When rhombohedral Th2PbSb (space group R-3m, rhombohedral) is calculated with r2SCAN+rVV10, the formation energy per atom is -0.78 eV per atom.
In experiments on Tl2MoO4 (P-3m1), the volume is 19.68 Å³/atom (350 K, diffraction). When monoclinic thallium molybdate (space group C2, monoclinic) is calculated with r²SCAN, the cell volume per atom is 19.5 Å³/atom.
When spinel nickel germanate is calculated with r2SCAN+U, the electron density-of-states effective mass is 0.34 m0, the minimum energy separation to the next conduction band for states near the CBM is 0.82 eV, the minimum directional electron effective mass is 0.35 m0, the largest principal value of the conduction-band effective mass tensor is 0.35 m0, the vertical energy gap from the conduction band edge to the next band up is 0.92 eV and the m*_DOS,h is 4.17 m0.
When monoclinic BaLa2Te4 (space group P2/m, monoclinic) is calculated with r2SCAN+rVV10, the net magnetic moment μ is 0.00 Bohr magnetons per atom.
We ran r²SCAN on α-BBO (BBO) and found that its ε_inf is 2.62, its frequency of the lowest Γ-point optical mode is 35 cm^-1 and its highest optical phonon frequency for q → 0 including the nonanalytic term is 1531 cm^-1.
When tetragonal KCu2S2 (space group I4/mmm, tetragonal) (wavelength: 1064, thickness: 10) is calculated with PBEsol, for the best-conducting or the mean polarisation, the lowest plasmon excitation energy (polarization-averaged or polarized along the best-conducting direction) is 1.42 eV.
We ran PBEsol on trigonal barium disilicide and found that its ρ_ph(300 K) along the most conductive axis is 22.78 μΩ cm, its resistivity anisotropy ρ_max/ρ_min is 1.78, its Ziman resistivity ρ_e-ph at T = 77 K is 3.58 μΩ cm, its relative temperature coefficient of the electron-phonon resistivity, d(ln ρ)/dT, at 300 K is 0.38 % per K, its Drude transport lifetime τ_tr at T = 300 K is 11.3 fs and its DFT-PBEsol intraband plasma frequency is 4.04 eV.
We ran r2SCAN, harmonic on orthorhombic LiYbSb (space group Pnma, orthorhombic) and found that its upper edge divided by lower edge of the lowest-frequency gap in the r2SCAN phonon spectrum (set to 1 without a gap) is 1.99, its highest phonon frequency calculated with r2SCAN is 375 cm^-1, its r2SCAN frequency of the lowest optical mode at Γ (negative values denote imaginary frequencies) is 50 cm^-1, its r2SCAN Sb-projected mean phonon frequency ⟨ω⟩ is 104 cm^-1, its r2SCAN rms vibrational amplitude of Sb per Cartesian direction at 298 K is 0.093 Å and its r2SCAN rms vibrational amplitude of Sb per Cartesian direction at 0 K is 0.0387 Å.
When tetragonal Cu2PdWSe4 (space group P-42m, tetragonal) (temperature: 300, bands: hse06, carriers: electrons, doping: 19) is calculated with strained cells' levels (r2SCAN, without spin-orbit coupling), the deformation potential Ξ of the conduction band is 2.2 eV.
When trigonal Hf2HgB2Te (space group P3m1, trigonal) (wavelength: 1064, thickness: 10) is calculated with r²SCAN, the smallest principal value of ħω_p is 2.30 eV, the reflectance R at λ = 1064 nm is 60 %, the plasmonic quality factor −ε_1/ε_2 at 1064 nm is 0.25, the CIELAB lightness is 75, the a* (CIE 1976 L*a*b*) is -1 and the CIE b* is 5.
When monoclinic metaboric acid (space group C2, monoclinic) is calculated with HSE06, the calculated E_g is 8.49 eV.
When hexagonal ScRuSi (space group P-62m, hexagonal) is calculated with r2SCAN+rVV10, the net magnetic moment μ is 0.00 Bohr magnetons per atom.
We ran HSE06 on trigonal KGaSbH (space group P3m1, trigonal) and found that its calculated smallest direct gap is 1.48 eV and its density is 3.84 g/cm3.
When tetragonal Ti3RhH4 (space group P4/mmm, tetragonal) is calculated with anisotropic Eliashberg theory in PBEsol, the T_c (aniso. Eliashberg) is 1.0 K.
We ran r2SCAN+rVV10, for the best-conducting or the mean polarisation on zirconium carbosulfide MAX phase and found that its lowest plasmon excitation energy (polarization-averaged or polarized along the best-conducting direction) is 20.94 eV.
When AlTaWO7 (space group R3m) is calculated with r²SCAN, the calculated smallest direct gap is 4.32 eV.
When orthorhombic bismuth oxybromide (space group Cmcm, orthorhombic) is calculated with HSE06+D3, the net magnetic moment μ is 0.00 Bohr magnetons per atom.
We ran DD-r2SCANH with spin-orbit coupling on orthorhombic Hg2AsCl (space group Pmma, orthorhombic) and found that its calculated E_g is 1.39 eV.
When monoclinic NaLuHg2O4 (space group C2/c, monoclinic) is calculated with r²SCAN, the maximum phonon frequency ω_max at the Gamma point (no NAC) is 685 cm^-1, the position of the strongest Raman peak is 685 cm^-1, the differential Raman cross-section per unit volume of the most intense peak above 50 cm⁻¹ is 987.5 10⁻⁹ per cm and steradian, the total Raman dS/dΩ (non-LO modes with ω > 50 cm⁻¹) is 1657.8 10⁻⁹ per cm and steradian and the contribution of the strongest Raman mode to the total peak area above 50 cm⁻¹ (without longitudinal optical modes) is 60 %.
In experiments on DySb (Fm-3m), the volume is 29.12 Å³/atom (diffraction). When cubic dysprosium antimonide (space group Fm-3m, cubic) is calculated with r2SCAN+rVV10, the cell volume per atom is 29.3 Å³/atom.
We ran r2SCAN+rVV10 on trigonal BaCa2I6 (space group P-31m, trigonal) and found that its net magnetic moment μ is 0.00 Bohr magnetons per atom.
When trigonal potassium hexafluoroplumbate (space group P-31c, trigonal) is calculated with PBEsol, the density is 3.73 g/cm3.
We ran r²SCAN on hexagonal CaHgC4 (space group P6/mmm, hexagonal) and found that its solar absorptance of a flat surface is 50 %, its plasmonic quality factor −ε_1/ε_2 at 532 nm is 0.27, its reflectance R at λ = 532 nm is 44 % and its daylight transmittance at a film thickness of 10 nm is 36 %.
We ran r2SCAN+rVV10 on monoclinic Cs3(NO3)I2 (space group P2_1/m, monoclinic) and found that its net magnetic moment μ is 0.00 Bohr magnetons per atom.
We ran HSE06 on orthorhombic Li2TlAlS4 (space group Pmn2_1, orthorhombic) and found that its calculated smallest direct gap is 2.66 eV.
We ran r2SCAN, averaged at 300 K on Sn2SeI2 (space group R-3m) and found that its average effective mass of holes is 0.26 m0.
We ran r²SCAN on tetradymite-type Bi2Te2Se (space group R-3m, rhombohedral) and found that its ε_inf is 19.92.
In experiments on SnO (P4/nmm), the smallest direct gap is 2.27 eV. When SnO (space group Pca21) is calculated with HSE06, the calculated smallest direct gap is 3.00 eV.
We ran r²SCAN on LiPt (space group P63/mmc) and found that its formation energy per atom is -0.64 eV per atom.
When tetragonal LiTaWO6 (space group P4_2nm, tetragonal) is calculated with r²SCAN (remark: without LO-TO splitting), the highest optical phonon frequency at Γ is 944 cm^-1.
When Ti3Mo3Ge2 (space group R32) is calculated with r2SCAN+rVV10, the max. atomic moment is 0.24 μ_B, the volume magnetization μ_0M is 0.10 T, the magnitude of the spin polarisation of the Fermi-level density of states is 8 % and the lowest energy among non-FM spin configurations, referenced to FM is 11 meV per magnetic atom.
We ran optB86b-vdW on tetragonal bismuth oxychloride and found that its net magnetic moment μ is 0.00 Bohr magnetons per atom.